DFT results

* Mn2Fe3Ge3 (P63/mmc, hexagonal): r2SCAN meta-GGA (remark: the magnetic order is undecided) highest magnetic moment on any atom 3.46 μ_B, Js 1.47 T, magnitude of the spin polarization at the Fermi level 43 %, E(lowest non-FM order) − E(FM) 0.0 meV per magnetic atom
* V6MoSe11S3 (R3, rhombohedral): r2SCAN+rVV10 (remark: the magnetic order is undecided) highest magnetic moment on any atom 0.93 μ_B, Js 0.16 T, E(lowest non-FM order) − E(FM) -1 meV per magnetic atom
* Fe8Ga (R-3): r2SCAN meta-GGA highest magnetic moment on any atom 2.78 μ_B, Js 2.22 T, magnitude of the spin polarization at the Fermi level 34 %, E(lowest non-FM order) − E(FM) 263 meV per magnetic atom
* Ta2Si2N5 (P63/mmc): r2SCAN meta-GGA (remark: the magnetic order is undecided) highest magnetic moment on any atom 0.10 μ_B, Js 0.08 T, magnitude of the spin polarization at the Fermi level 72 %
* CsNi10Sn2Te4 (P4/mmm, tetragonal): r2SCAN+rVV10 (remark: the magnetic order is undecided) highest magnetic moment on any atom 0.13 μ_B, Js 0.03 T, magnitude of the spin polarization at the Fermi level 12 %, E(lowest non-FM order) − E(FM) 0.0 meV per magnetic atom
* NaTi6O11 (C2/m, monoclinic): r2SCAN meta-GGA (remark: the magnetic order is undecided) highest magnetic moment on any atom 0.27 μ_B, Js 0.09 T, magnitude of the spin polarization at the Fermi level 84 %, E(lowest non-FM order) − E(FM) 1.3 meV per magnetic atom
* V8FeNi7Cu8 (Pm, monoclinic): r2SCAN meta-GGA highest magnetic moment on any atom 2.12 μ_B, Js 0.00 T, magnitude of the spin polarization at the Fermi level 0.00 %, E(lowest non-FM order) − E(FM) -14 meV per magnetic atom
* wolframite-type nickel(II) molybdate (P2/c, monoclinic): r2SCAN meta-GGA highest magnetic moment on any atom 1.60 μ_B, Js 0.00 T, E(lowest non-FM order) − E(FM) -22 meV per magnetic atom; vs experiment: NiMoO4 (C2/m): ordered moment = 1.45 μB (for Ni, 1.5 K, neutron powder diffraction)
* 2Ha-tantalum(IV) selenide: r2SCAN meta-GGA highest magnetic moment on any atom 0.41 μ_B, Js 0.00 T, E(lowest non-FM order) − E(FM) -26 meV per magnetic atom
* YPaAs2 (P63/mmc, hexagonal): r2SCAN meta-GGA highest magnetic moment on any atom 0.68 μ_B, Js 0.00 T, magnitude of the spin polarization at the Fermi level 0.00 %, E(lowest non-FM order) − E(FM) -11 meV per magnetic atom
* Ca12Cr11TaO48 (C222, orthorhombic): r2SCANh (remark: the magnetic order is undecided) highest magnetic moment on any atom 0.21 μ_B, Js 0.01 T
* CsZr6C4Bi3 (R-3m, rhombohedral): r2SCAN meta-GGA (remark: the magnetic order is undecided) highest magnetic moment on any atom 0.08 μ_B, Js 0.04 T, magnitude of the spin polarization at the Fermi level 2 %